DFT results

At the PBE level, CsCrP2Se7 in C2, No. 5 (under 1.5 GPa) shows a net magnetic moment of 0.27 μB/atom.

At the revPBE level, Li3FeF6 in R-3, No. 148 shows a net magnetic moment of 0.50 μB/atom.

At the revTPSS level, Mn5Co4Pt in P4/mmm shows a net magnetic moment of 2.11 μB/atom.

According to PBEsol, La2NiAlO6 in P4/mmm, No. 123 has a net magnetic moment of 0.02 μB/atom.

At the WC level, Fe2PtNi9 in P4/mmm, No. 123 shows a net magnetic moment of 0.97 μB/atom.

According to LDA+U, CuF2 in Pbca (+1% uniaxial strain along [100]) has a net magnetic moment of 0.00 μB/atom.

At the PBE level, CrO2 in Pnma, No. 62 (↑↓↑↓ spin stacking of (010) planes) shows a net magnetic moment of 0.00 μB/atom. When CrO2 (P42/mnm) is measured, the saturation moment per atom is 0.67 μB (approximate).

At the PBE level, MnN2O6 in Pa-3, No. 205 shows a net magnetic moment of 0.56 μB/atom.

At the PBEsol level, MnFePtCo5 in Pmmm, No. 47 (uniaxial strain ε = -1.2% along [001]) (remark: doubtful) shows a net magnetic moment of 1.49 μB/atom.

At the WC level, Mn4Sn2CN in P-3m1 shows a net magnetic moment of 0.89 μB/atom.

According to PW91, TiNbO4 in P-4m2, No. 115 (under 6 GPa) has a net magnetic moment of 0.15 μB/atom.

At the r2SCAN level, NaPtVF6 in P4_2nm, No. 102 shows a net magnetic moment of 0.22 μB/atom.

According to r2SCAN, Pd2V4O9F2 in C2/m has a net magnetic moment of 0.17 μB/atom.

According to PBEsol, MnFe2Co2Ni7 in Amm2, No. 38 (-1.2% isotropic strain within the (001) plane) has a net magnetic moment of 1.29 μB/atom.

According to PBE, Pr3GaC in Pm-3m, No. 221 has a net magnetic moment of 1.23 μB/atom.

At the PBEsol level, Fe2CoMn in R3m, No. 160 (remark: doubtful) shows a net magnetic moment of 0.97 μB/atom.

At the LDA level, SrFe2PbO6 in P4/mmm, No. 123 shows a net magnetic moment of 0.65 μB/atom.

According to HSEsol, Ca4Sc2Mn2O11 in P4/mmm, No. 123 (keeping the Ca4Al2Mn2O11 lattice) has a net magnetic moment of 0.32 μB/atom.

At the PBEsol level, CoNi3 in P6_3/mmc, No. 194 shows a net magnetic moment of 0.89 μB/atom. In experiments on CoNi3 (alloy, Fm-3m), the saturation moment per atom is 0.9625 μB (magnetic induction).

According to rSCAN, Cs3CoBr5 in I4/mcm has a net magnetic moment of 0.33 μB/atom.

According to PBEsol, Fe2CoNi in P4/mmm, No. 123 (-1% isotropic strain within the (001) plane) has a net magnetic moment of 1.95 μB/atom.

At the PBE+U level, Rb4VSbO5 in Cm, No. 8 shows a net magnetic moment of 0.00 μB/atom.

According to TASK, Cr2O3 in R-3c, No. 167 has a net magnetic moment of 0.00 μB/atom.

At the LDA+U level, Ba2FeNbO6 in P4/mmm, No. 123 (remark: not the ground state) shows a net magnetic moment of 0.49 μB/atom.

At the PBEsol level, Ru2CoSn in P4/mmm, No. 123 shows a net magnetic moment of 0.72 μB/atom.

According to PBEsol, Mn2SbPb in P-6m2 (-1% biaxial strain in the (0001) plane) has a net magnetic moment of 1.63 μB/atom.

At the HSE06 level, SmSbTe in P4/nmm (+1.5% shear strain between [110] and [001]) (remark: doubtful: the run may have ended in a false, metastable or unconverged electronic or spin state) shows a net magnetic moment of 1.68 μB/atom.

According to PBE, Co in Fm-3m has a net magnetic moment of 1.70 μB/atom. In the lab, Co (Fm-3m) shows a saturation moment per atom of 1.7 μB (fcc, bulk phase value).

At the PBEsol level, MnHg2Ga2 in Fmmm, No. 69 (-1.2% isotropic strain within the (001) plane) (remark: not the ground state) shows a net magnetic moment of 0.20 μB/atom.

According to r2SCAN, Sr2GeMnO6 in P-3m1, No. 164 (remark: not the ground state) has a net magnetic moment of 0.30 μB/atom.

At the PBE level, infinite-layer SrFeO2 in P4/mmm (spins alternating (001) planes) shows a net magnetic moment of 0.00 μB/atom.

At the PBE level, FePtSi in Fdd2, No. 43 shows a net magnetic moment of 0.68 μB/atom.